Calculated properties

[r2SCAN+rVV10] Fe2PtPd (I4/mmm): magnetization M = 1.78 μB per atom
[PBE] Fe5Pt3Ni2 (P4/mmm): magnetization M = 1.60 μB per atom
[SCAN] VPtTe₄ (P3̄m1): magnetization M = 0.29 μB per atom
[PBE] Fe₃Co₃Ga₂C (P4mm), (001) biaxial strain, ε = +1%: magnetization M = 0.80 μB per atom
[LAK] SrLi₉Co₂ (P6/mmm): magnetization M = 0.33 μB per atom
[PBE+U] LiMnCu₂F₇ (P1̄): magnetization M = 0.00 μB per atom
[LDA] KTiZr2O6 (P4/mmm): magnetization M = 0.10 μB per atom
[PBE] Mn₃SnC (Pm3̄m), fixed Mn₃GeC cell: magnetization M = 0.57 μB per atom; vs experiment: unstrained Mn3SnC (cubic antiperovskite, Pm-3m): saturation moment per atom = 0.234 μB (powder, 5 K, SQUID magnetization)
[vdW-DF2] rutile VO₂ (P4₂/mnm): magnetization M = 0.33 μB per atom
[PBE] RbFeTe₂ (C2/c), (100) biaxial strain, ε = +1.5%: magnetization M = 0.00 μB per atom
[PBE] TiCrN₂ (P4/mmm), fixed TiMoN₂ cell: magnetization M = 0.64 μB per atom
[PBEsol] ordered Ta₀.₅Nb₀.₅MoIr₂Si₂ (Pm), (001) biaxial strain, ε = -0.8%: magnetization M = 0.06 μB per atom
[LDA] FeCoPtPd (Pmmm): magnetization M = 1.37 μB per atom
[LAK] BaSrMgReO₆ (F4̄3m): magnetization M = 0.10 μB per atom
[PBE+U] MnFe₂NiO₆ (P1̄): magnetization M = 0.10 μB per atom
[PBE+U] CaCuCrF₆ (P3̄1c): magnetization M = 0.33 μB per atom
[r2SCAN] Fe₂Ga₂SiO₈ (C2/m): magnetization M = 0.00 μB per atom
[LDA] NaMnAs (P4/nmm), +2.4% biaxial strain in the (110) plane: magnetization M = 0.00 μB per atom
[r2SCAN] AgCo₂BiO₄ (P4/nmm): magnetization M = 0.00 μB per atom
[LDA] ScVZn2 (P4/mmm), +1.2% shear strain between [100] and [001]: magnetization M = 0.30 μB per atom
[PBE] HfMnPb₂Si₂ (C2/m), fixed NbMnPb₂Si₂ cell: magnetization M = 0.55 μB per atom
[PBE+U] MnNiMo₂O₈ (C2/m): magnetization M = 0.58 μB per atom
[PBE] MoReTe₄ (P6̄m2): magnetization M = 0.09 μB per atom
[LDA] SrCaVO₄ (I4mm): magnetization M = 0.11 μB per atom